First-principles data

As measured, the (110) surface of ZnSe (F-43m) has an ionisation energy of 6.82 eV ((110) face). The (110) surface of zinc-blende ZnSe [F-43m] (5.9 Å film) was studied in DFT (PBE), where its ionization potential equals 5.55 eV. Within DFT-LDA, the (100) surface of Li2CaSiO4 [I-42m] (7.6 Å film) is found to have an electron affinity of 3.57 eV. The (110) face of orthorhombic Ni$_{3}$Pd [No. 47] (slab thickness = 8.3 Å) was studied in WC, where its work function equals 5.00 eV. As measured, TiRu (Pm-3m) has a = 3.067 Å (B2). B2 TiRu [Pm-3m] was studied in DFT (PBEsol), where its lattice constant a equals 3.046 Å, its density equals 8.749 g/cm³, its mean distance to the nearest neighbour equals 2.638 Å and its shortest distance between two atoms equals 2.638 Å.